With v2-sregTM, we obtain for HfSnS3Se (Cm, monoclinic) (-2.4% strain along the [010] axis, no transverse cell relaxation) a DOS within ~0.2 eV of EF of 0.092 states/eV per atom.
Calculations on YC (P63/mmc, hexagonal) with SOGGA11 yield a DOS within ~0.2 eV of EF of 1.053 states/eV per atom, a mean magnitude of the group velocity on the Fermi surface of 2.852 10⁵ m/s and a structural energy difference relative to the Cmcm form of 274.7 meV atom⁻¹.
With PET-OMat-S (machine-learned potential), we obtain for TaNb3Co2Si4 (Cm, monoclinic) a formation energy from the elements of -0.69 eV per atom.
With GGA-PBEsol, we obtain for La2Al2Pb3Ge (P3m1, trigonal) (-0.8% strain applied along the [11-20] axis) a DOS within ~0.2 eV of EF of 0.550 states/eV per atom, a strain energy of 0.166 meV atom⁻¹ and a uniaxial stress (tension positive) of -0.284 GPa.
With GGA-PBEsol, we obtain for Fe6IrPdAl8 (I4/mmm, tetragonal) a volume per atom of 12.1 Å^3/atom.
Calculations on C6H10INO2 (P-1) (at 8 GPa) with DD-r2SCANH yield a calculated electronic band gap of 6.19 eV.
Calculations on NaO2Cl (Cmcm, orthorhombic) with GGA-PBEsol yield a lowest optical phonon frequency at Γ (imaginary shown as negative) of -78.24 1/cm, an average electronic part of the relative permittivity of 2.775 and a static refractive index n(0) averaged over directions of 1.666.
Calculations on Ti3Co2Si3 (Cmcm, orthorhombic) with r²SCAN yield a DOS within ~0.4 eV of EF of 0.736 states/eV per atom.
Calculations on Ga5Al2As3Sb4 (R3m, rhombohedral) with SevenNet-0 (machine-learned potential) yield a lowest optical phonon frequency at Γ (imaginary shown as negative) of 24.36 1/cm.
With rVV10, we obtain for C11H24Cl6Tl2Te2 (P-1, triclinic) an average electron effective mass of 1.48 m_0.
With GGA-PBEsol, we obtain for In3PSb2 (Cm, monoclinic) (fixed In3AsSb2 cell) an average nearest-neighbor distance of 2.799 angstrom and an average P-site bond length (6 nearest neighbors) of 2.878 angstrom.
With HSE, we obtain for Mo2SSe2Te (P3m1, trigonal) ((0001) plane strained biaxially by +3%) a calculated electronic band gap of 0.34 eV.
Calculations on PrPtPdIn (P63mc, hexagonal) with r2SCAN+SOC yield a DOS within ~0.2 eV of EF of 1.415 states/eV per atom, a maximum local spin moment of 1.985 μB and a maximum absolute local orbital moment of 0.482 μB.
With GGA-PBEsol, we obtain for A15 Zr3Au ((110) plane strained biaxially by -2%) a volume per atom of 19.8 Å^3/atom. Experiment gives unstrained Zr3Au (Pm-3n) a volume of 20.64 Å³/atom (diffraction).
Calculations on TaMo2W3Al2 (C2, monoclinic) with DFT-LDA yield a DOS within ~0.2 eV of EF of 0.311 states/eV per atom.
With GGA-PBEsol, we obtain for Pb5ZnSe6 (C2/m, monoclinic) (+3% strain applied along the [001] axis) (remark: doubtful: the gap is so narrow that the bands may be inverted) an average electron effective mass of 0.15 m_0.
With r²SCAN, we obtain for Zn4InAlO7 (P63/mmc, hexagonal) (-2.4% strain applied along the [1-100] axis) a volume per atom of 11.5 Å^3/atom.
With GGA-PBEsol, we obtain for B2 TaRu a volume per atom of 15.5 Å^3/atom. Experiment gives it a volume of 16.19 Å³/atom (diffraction).
Calculations on YSO (P1, triclinic) (ordered, space group Cm, 64% unlike pairs) with GGA-PBEsol yield an E_rel (reference: Cm ordering, 82% unlike pairs) of 26.33 meV atom⁻¹.
Calculations on wurtzite InAs (+3% strain applied along the [0001] axis) with r²SCAN yield a volume per atom of 29.0 Å^3/atom. When unstrained InAs (F-43m) is measured, the volume is 27.79 Å³/atom (diffraction).
Calculations on NaTbTe2 (R-3m, rhombohedral) with r²SCAN yield a volume per atom of 31.9 Å^3/atom.
With HISS, we obtain for Kr (Fm-3m, cubic) a calculated electronic band gap of 9.28 eV. In experiments on Kr (solid), the band gap is 11.6 eV (between occupied and unoccupied single-particle bands).
Calculations on CoCuBi3 (P63mc, hexagonal) with r²SCAN yield a volume per atom of 22.8 Å^3/atom.
With GGA-PBEsol, we obtain for V5MnFe4 (P4/mmm, tetragonal) a DOS within ~0.2 eV of EF of 1.193 states/eV per atom, a maximum local spin moment of 0.932 μB, an E_MCA (positive: easy axis, negative: easy plane) of 0.000 meV atom⁻¹, a magneto-crystalline anisotropy energy (MAE) per volume (positive values favour an easy axis) of 0.006 MJ/m³, an orbital magnetic moment of the most magnetic element of 0.013 μB and a Voigt–Reuss–Hill shear modulus of 76.09 GPa.